Sr4LaAg5 (P4/mmm) by r²SCAN → energy of formation -0.24 eV/atom
(ClO2)BF4 (Cc) by r2SCAN+rVV10 → volume 12.4 Å³/atom; vs measured: volume = 14.11 Å³/atom (diffraction)
Sc4GeTe4 (C2/m) by r2SCAN+rVV10 → elastic constant (C44) 32.3 GPa, elastic constant (C55) 34.0 GPa, elastic constant (C66) 42.9 GPa, elastic constant (C15) 0.6 GPa, elastic constant (C25) -5.3 GPa, elastic constant (C35) 14.6 GPa
O (Fmmm) by r2SCAN+rVV10 → mean Bader charge (O) 0.00 e
YHf2Pt2 (I4/mmm) by r²SCAN → shear modulus 44.7 GPa, Young's modulus 121 GPa, Poisson ratio 0.35, density 12.5 g/cm³, hydrostatic bulk modulus 135 GPa, universal anisotropy index 0.27
Au12In5Ga2 (C2/m) by r²SCAN → plasma frequency 4.62 eV, rms Fermi velocity 7.80 ×10⁵ m/s, resistivity times mean free path 19.3 ×10⁻¹⁶ Ω m², lowest plasma frequency 4.18 eV, highest plasma frequency 5.18 eV, resistivity times mean free path along best axis 16.2 ×10⁻¹⁶ Ω m²
Au5Sb4 (I4/m) by r2SCAN+rVV10 → plasma frequency 5.47 eV, rms Fermi velocity 7.75 ×10⁵ m/s, resistivity times mean free path 14.2 ×10⁻¹⁶ Ω m², lowest plasma frequency 4.01 eV, highest plasma frequency 7.59 eV, resistivity times mean free path along best axis 8.63 ×10⁻¹⁶ Ω m²
Mg2IrZn (Cmcm) by r²SCAN → absorption of a small sphere in water (400 to 700 nm) 17 μm²/μm³, absorption of a small sphere in water (700 to 1350 nm) 6.6 μm²/μm³
TlSb3S5 (P21/c) by r2SCAN+rVV10 → field gradient Vzz (Tl) 8.87 ×10²¹ V/m², field gradient's asymmetry (Tl) 0.52
KPb2UBr8 (P2/m) by r2SCAN+U → energy of formation -1.45 eV/atom
Au2O(SeO3)2 (Pba2) by r2SCAN+rVV10 → electron mass (along b) 0.68 m_e, electron mass (along a) 1.2 m_e, electron mass (along c) 2.2 m_e
YNi6Sn6 (Immm) by r²SCAN → electrons per atom (filled shells, Y 4d) 2.5, band centre from the Fermi level (filled shells, Y 4d) -3.03 eV, electrons per atom (filled shells, Ni 3d) 8.9, band centre from the Fermi level (filled shells, Ni 3d) -1.85 eV, electrons per atom (filled shells, Sn 5s) 1.4, band centre from the Fermi level (filled shells, Sn 5s) -7.97 eV